Computed values

crystal & symmetry & method & result & experimental value \\
\hline
K₈TiP₄ & Fd-3m & HSE & calculated direct band gap 1.26 eV; calculated band gap with SOC 1.25 eV & - \\
Pb₃O₄ & Pbam & HSE & calculated direct band gap 2.57 eV; calculated band gap with SOC 1.82 eV; calculated E_g^dir (with SOC) 2.54 eV & Pb3O4 (red lead, P42/mbc): band gap 2.14 eV \\
CaCo₂O₄ & I4₁/a & HSE & calculated direct band gap 3.06 eV & - \\
Li₂AgBr₂Cl & Cmc2₁ & HSE & calculated direct band gap 4.61 eV; calculated band gap with SOC 4.57 eV & - \\
ZnGaAlTe₂Se₂ & P1 & HSE & calculated direct band gap 2.53 eV; calculated band gap with SOC 2.23 eV; calculated E_g^dir (with SOC) 2.37 eV & - \\
RbKSiSe₃ & C2/m & HSE & calculated direct band gap 2.94 eV; calculated band gap with SOC 2.84 eV & - \\
C₂H₂N₄O₃ & P2₁/c & HSE & calculated direct band gap 3.27 eV; calculated band gap with SOC 3.26 eV & - \\
C11H6AgNO4 & P-1 & r2SCAN+rVV10 & calculated direct band gap 2.45 eV & - \\
Ca₂MoN₃ & P-1 & HSE & calculated direct band gap 1.96 eV; calculated band gap with SOC 1.86 eV & - \\
Fr₂AgAlF₆ & Fm-3m & r²SCAN & calculated direct band gap 4.03 eV; calculated band gap with SOC 3.95 eV; calculated E_g^dir (with SOC) 3.95 eV & - \\
MnTi(SO4)3 & R3c & HSE & calculated direct band gap 2.87 eV & - \\
BaCaMgSbP & Cmc2₁ & HSE & calculated direct band gap 1.39 eV; calculated band gap with SOC 1.20 eV; calculated E_g^dir (with SOC) 1.29 eV & - \\
BaFeRhO₆ & P312 & HSE & calculated direct band gap 1.77 eV & - \\
BiSeBr & Pnma & GW (G0W0 from r2SCAN) & calculated direct band gap 2.60 eV; quasiparticle residue at the top of the valence band 0.77; quasiparticle weight at the conduction band minimum 0.79; calculated band gap with SOC 1.75 eV; calculated E_g^dir (with SOC) 1.79 eV & optical gap 1.54 eV (light polarised E perpendicular to c); BiSeBr (Pnma): smallest direct gap 1.54 eV (film, room-temperature photoluminescence peak) \\
LiZrPtAl & F-43m & HSE & calculated direct band gap 2.21 eV; calculated band gap with SOC 1.73 eV; calculated E_g^dir (with SOC) 2.13 eV & - \\
Ag₂Co₂US₆ & C2/m & HSE & calculated direct band gap 0.54 eV & - \\
PtB₂S₄O₁₆ & P-1 & HSE & calculated direct band gap 4.48 eV; calculated band gap with SOC 4.30 eV; calculated E_g^dir (with SOC) 4.30 eV & - \\
RbCrSnO₄ & Pm & r2SCAN+U & calculated direct band gap 3.08 eV; calculated band gap with SOC 2.98 eV & - \\
C10H16CdN6NiO2 & C2/c & HSE & calculated direct band gap 5.23 eV; calculated band gap with SOC 5.22 eV & - \\
Ag₂ScInO₄ & P-3m1 & GW (G0W0 from r2SCAN) & calculated direct band gap 3.27 eV; quasiparticle residue at the top of the valence band 0.76; quasiparticle weight at the conduction band minimum 0.80; calculated band gap with SOC 2.31 eV; calculated E_g^dir (with SOC) 3.22 eV & - \\
RbMoO₂F₃ & Imma & HSE & calculated direct band gap 5.17 eV; calculated band gap with SOC 5.14 eV & - \\
Ca₂SnGeSe₄ & P2/m & r2SCAN+rVV10 & calculated direct band gap 1.19 eV; calculated band gap with SOC 1.15 eV & - \\
CoF₂ & Pa-3 & HSE & calculated direct band gap 5.02 eV & - \\
ScGaCr2O6 & R3 & HSE & calculated direct band gap 4.33 eV & - \\